DFT results

Experiment gives NiCo2S4 (Fd-3m) a = 9.387 Å (X-ray powder diffraction). At the DFT (r2SCAN) level, thiospinel nickel cobalt sulfide shows a unit cell dimension a of 9.295 Å, a mass per unit volume of 5.041 g cm⁻³ and a ⟨dNN⟩ of 2.182 Å.

At the DFT-PBEsol level, Y2GaN3 (space group P-3m1) (at 10 GPa) shows a unit cell dimension a of 3.283 Å, a lattice parameter c of 7.724 Å, a mass per unit volume of 6.671 g cm⁻³, a ⟨dNN⟩ of 2.266 Å and a ⟨dNN⟩ (Ga site, 6-fold coordination) of 2.200 Å.

At the PBE+D3(BJ) level, WMo2ReS8 (space group P-6m2) (+2.4% biaxial strain in the (0001) plane) shows a unit cell dimension a of 3.222 Å, a lattice parameter c of 23.78 Å, a mass per unit volume of 6.357 g cm⁻³, a ⟨dNN⟩ of 2.410 Å, a min. Mo–1NN distance of 2.416 Å and a d_max from Mo to its first coordination shell of 2.416 Å.

At the DFT-PBE level, CaZrIr6Si4 (space group P6/mmm) (at 3 GPa) shows a unit cell dimension a of 5.471 Å, a lattice parameter c of 7.391 Å, a mass per unit volume of 12.11 g cm⁻³, a ⟨dNN⟩ of 2.540 Å, a min. Si–1NN distance of 2.407 Å and a d_max from Si to its first coordination shell of 2.454 Å.

At the DFT-PBE level, MnZnPI (space group Cm, No. 8) (under biaxial strain of +0.75% in the (010) plane) shows a unit cell dimension a of 7.105 Å, a lattice parameter b of 4.189 Å, a lattice parameter c of 7.561 Å, a mass per unit volume of 4.316 g cm⁻³, a ⟨dNN⟩ of 2.433 Å and a min. P–1NN distance of 2.256 Å.

Measurements on GeSb2Te4 (R-3m) find a = 4.24, c = 41.125 Å (stable, layered) and a density of 6.467 g/cm³ (stable, layered, calculated from lattice parameters). According to DFT-PBEsol, GST124 (space group R-3m, No. 166) has a unit cell dimension a of 4.247 Å, a lattice parameter c of 38.81 Å, a mass per unit volume of 6.793 g cm⁻³, a ⟨dNN⟩ of 2.982 Å, a min. Te–1NN distance of 2.933 Å and a d_max from Te to its first coordination shell of 3.244 Å.

According to DFT-PBEsol, Sn2SiGeO8 (space group Pmmm, No. 47) has a unit cell dimension a of 3.009 Å, a lattice parameter b of 6.415 Å, a lattice parameter c of 6.536 Å, a mass per unit volume of 6.136 g cm⁻³, a ⟨dNN⟩ of 1.906 Å and a min. Si–1NN distance of 1.805 Å.

According to DFT-PBEsol, Ga7N2P5 (space group R3m, No. 160) (under biaxial strain of +1% in the (0001) plane) has a unit cell dimension a of 3.708 Å, a lattice parameter c of 62.66 Å, a mass per unit volume of 4.479 g cm⁻³, a ⟨dNN⟩ of 2.193 Å, a min. Ga–1NN distance of 1.931 Å and a d_max from Ga to its first coordination shell of 2.348 Å.

At the DFT (r2SCAN) level, Si3GeSn2 (space group P3m1, No. 156) shows a unit cell dimension a of 4.093 Å, a lattice parameter c of 10.31 Å, a mass per unit volume of 4.377 g cm⁻³ and a ⟨dNN⟩ of 2.478 Å.

At the DFT-PBE level, CsLaZr2O6 (space group Amm2, No. 38) (uniaxial strain ε = -2% along [010]) shows a unit cell dimension a of 8.446 Å, a lattice parameter b of 5.822 Å, a lattice parameter c of 6.028 Å, a mass per unit volume of 6.165 g cm⁻³, a ⟨dNN⟩ of 2.207 Å and a min. Cs–1NN distance of 2.911 Å.

Experiment gives Zr3Al3C5 (P63/mmc) at ambient pressure a = 3.347, c = 27.642 Å (powder, X-ray diffraction) and a density of 5.02 g/cm³ (ceramic). At the DFT (r2SCAN) level, Zr3Al3C5 (space group P63/mmc, No. 194) (P = 1.5 GPa) shows a unit cell dimension a of 3.341 Å, a lattice parameter c of 27.55 Å, a mass per unit volume of 5.171 g cm⁻³, a ⟨dNN⟩ of 2.138 Å, a min. Zr–1NN distance of 2.299 Å and a d_max from Zr to its first coordination shell of 2.487 Å.

At the DFT-PBEsol level, WNi (space group R-3m, No. 166) shows a unit cell dimension a of 2.675 Å, a lattice parameter c of 12.89 Å, a mass per unit volume of 15.12 g cm⁻³ and a ⟨dNN⟩ of 2.646 Å.